r²SCAN run on LaTaO4 (P2/c, monoclinic) finished: volume = 13.8 Å^3/atom; vs experiment: LaTaO4 (Cmc21): volume = 13.63 Å³/atom (diffraction)
GGA-PBEsol run on AuCuIn4 (P4/mmm), -0.5% biaxial strain in the (110) plane finished: softest optical mode frequency at q = 0 (negative if unstable) = 65.55 cm^-1
GGA-PBEsol run on RaSe2 (C2/c, monoclinic) (remark: doubtful) finished: static εr = 12.9
LDA run on YInS2 (R-3m, rhombohedral) finished: volume = 23.6 Å^3/atom
MS1 run on NbNi3 (Pm-3n) finished: volume = 12.2 Å^3/atom; vs experiment: NbNi3 (Pmmn): volume = 12.44 Å³/atom (diffraction)
r²SCAN run on MnCo (Pmma, orthorhombic), +1% equibiaxial strain in (001), other strain components zero finished: mean nearest-neighbor separation = 2.410 Å, shortest center-to-vertex distance in the Co coordination polyhedron = 2.412 Å, longest Co–X distance (X = first-shell neighbor) = 2.469 Å
HSEsol run on LaAgCdP2 (P3m1, trigonal), keeping the LaAgCdAs2 lattice finished: calculated band-gap energy = 1.24 eV
HSE run on BaRh2Cu (R-3m, rhombohedral) finished: softest optical mode frequency at q = 0 (negative if unstable) = 43.04 cm^-1
GGA-PBEsol run on Cu4Ag (C2/m) finished: calculated band-gap energy = 0.00 eV
r²SCAN run on LaY3Co4 (Imm2) finished: formation energy per atom = -0.09 eV per atom
r²SCAN run on AgCdInSe3 (Cm, monoclinic) (remark: without LO-TO splitting) finished: top zone-centre optical mode = 221 cm^-1
LDA run on V3Au2 (I4/mmm) finished: DOS near EF (about ±0.2 eV) = 0.792 states/eV per atom
TPSSh run on KCe2FeO6 (R-3) (remark: doubtful: the run may have ended in a false, metastable or unconverged electronic or spin state) finished: maximum spin magnetic moment on a single atom = 1.028 μ_B
LDA run on RbCdInCl6 (P312, trigonal) finished: calculated direct gap Eg,dir = 3.356 eV
LDA run on TiPtSSe3 (Pm, monoclinic), -0.75% isotropic strain within the (100) plane finished: DOS near EF (about ±0.2 eV) = 0.067 states/eV per atom
GGA-PBEsol run on BeCd2Hg3Te6 (P3m1) finished: arithmetic mean of the Voigt and Reuss shear moduli = 14.68 GPa, polycrystalline Young's modulus (Hill) = 39.55 GPa, second-order elastic constant C11 = 63.10 GPa, second-order elastic constant C12 = 32.83 GPa, second-order elastic constant C13 = 30.02 GPa, second-order elastic constant C33 = 77.72 GPa